vdW-DF-C09 predicts that Sb$_{2}$RuFeO$_{6}$ (R3, rhombohedral) has a theoretical E$_{g}$ of 0.00 eV. GW (G0W0@PBE) predicts that W2S3Te (P3m1) has a theoretical E$_{g}$ of 0.88 eV. LDA predicts that CaMg$_{2}$AsBi (P3m1, trigonal) has a theoretical E$_{g}$ of 0.61 eV. HSE06@PBE gives Pt$_{2}$TlS$_{3}$ (P$\bar{3}$m1, trigonal) (-0.75% biaxial strain in the (0001) plane) a theoretical E$_{g}$ of 1.75 eV. PBE predicts that a sheet of GeBi$_{2}$SeTe$_{3}$ has a theoretical E$_{g}$ of 0.28 eV. r²SCAN gives AsSb$_{3}$ (Cm, monoclinic) (+1% biaxial strain in the (100) plane, other dimensions held) a theoretical E$_{g}$ of 0.00 eV. HSE06@PBE gives BeCdZnSe$_{3}$ (P3m1, trigonal) a theoretical E$_{g}$ of 2.09 eV. PBE0 gives In2SbAs (P-4m2) (at 6 GPa) (remark: doubtful: the run may have ended in a false, metastable or unconverged electronic or spin state) a theoretical E$_{g}$ of 0.00 eV. Measurements on InAs0.50Sb0.50 (alloy, zinc blende, F-43m) find a band gap of 0.11 eV (film, 5 K, magneto-infrared transmission).